First-principles data

Crystal & Symmetry & System & Method & Remark & Result & experiment \\
\hline
AuMgP & #194 & - & r2SCAN & - & volume per atom 18.2 Å3/atom & - \\
AlCdCl5 & #71 & - & r2SCAN & doubtful & hole effective mass m_h* harmonically averaged over directions 1.909 m_0 & - \\
ordered Cd0.6Hg0.4S & #44 & -0.75% biaxial strain in the (001) plane & r2SCAN & - & hole effective mass m_h* harmonically averaged over directions 0.238 m_0; E_strained − E_unstrained 0.462 meV/atom; half-trace of the in-plane stress tensor (compression negative) -0.330 GPa & - \\
LaSb2 & P4/nmm & - & rVV10 & doubtful: it includes the strain energy of another functional's geometry & ΔE_f -0.70 eV per atom & LaSb2 (Cmce): formation enthalpy = -276 kJ/mol (300 K, direct-reaction isoperibol calorimetry) \\
D022 Pt3V & #139 & spins alternating (001) planes & PBEsol & - & volume per atom 14.4 Å3/atom & Pt3V (I4/mmm): volume = 14.58 Å³/atom (diffraction) \\
Cu3Ti2 & #139 & +0.5% biaxial strain in the (001) plane & EAM (force field) & - & volume per atom 14.2 Å3/atom & unstrained Cu3Ti2 (I4/mmm): volume = 13.77 Å³/atom (diffraction) \\
PtTiSn2Se8 & #10 & at 2 GPa & r2SCAN+rVV10 & - & DOS within ~0.4 eV of E_F 0.215 states/eV per atom & - \\
Sc2Mg2O5 & #194 & -3% uniaxial strain along [1-100] & rigid-ion Morse (force field) & - & volume per atom 12.5 Å3/atom & - \\